| Crystal | Symmetry | System | Theory | Remark | Result |
|---|---|---|---|---|---|
| BiAlTe2 | P-3m1 | (11-20) surface | r2SCAN+rVV10 | perhaps lowered by a distortion | specific surface energy 0.20 J m-2 |
| Li6ZnGeSi2Te2Se8 | P21 | - | r2SCAN+rVV10 | - | average volume per atom 24.0 Å^3/atom |
| Lu6Mg5Ge5O24 | No. 122 | - | a hybrid's calculation of manganese's light (HSE06 ΔSCF on r2SCAN+U's structure, scaled to measurement) | - | Mn²⁺ emission energy 2.1 eV |
| Sr3Sn4Se | No. 140 | - | r2SCAN+rVV10 | - | shear modulus of elasticity 30 GPa; elastic modulus 73 GPa |
| Ba3BN3 | No. 123 | (210) surface plane | DFT-r2SCAN | - | specific surface energy 0.53 J m-2 |
| dicobalt germanide (Co2Ge) | No. 62 | (210) surface plane, slab: large | DFT-r2SCAN | - | E_ads(F) from r2SCAN -0.47 eV |
| ErTmAu2 | Fm-3m | - | DFT-r2SCAN | - | calculated density 13.80 g cm⁻³; formation energy with respect to competing phases 30 meV per atom; density of states at the Fermi energy 0.49 per eV per atom |
| Rb3Li2SiAs3 | No. 12 | (001) surface plane | HSE06, as a correction to r2SCAN+rVV10 | - | HSE06 ionization potential 1.74 eV; electron affinity χ of the lowest-energy surface calculated with HSE06 -0.25 eV |
| CsMgSiTe3 | P-31m | (0001) surface | DD-RSH-CAM, as a correction to r2SCAN+rVV10 | - | ionization energy (IE) calculated with the DD-RSH-CAM hybrid functional 2.44 eV; depth of the DD-RSH-CAM conduction band minimum below the vacuum level -0.56 eV |
| RbGaSe2 | No. 15 | - | r2SCAN+rVV10 | - | shear modulus of elasticity 8 GPa; elastic modulus 21 GPa |
| Th7Sb6F10 | No. 174 | - | DFT-r2SCAN | - | shear modulus of elasticity 44 GPa; elastic modulus 108 GPa |
| CoPt2Zn | No. 123 | - | DFT-r2SCAN | - | net magnetic moment μ 0.00 μB per atom |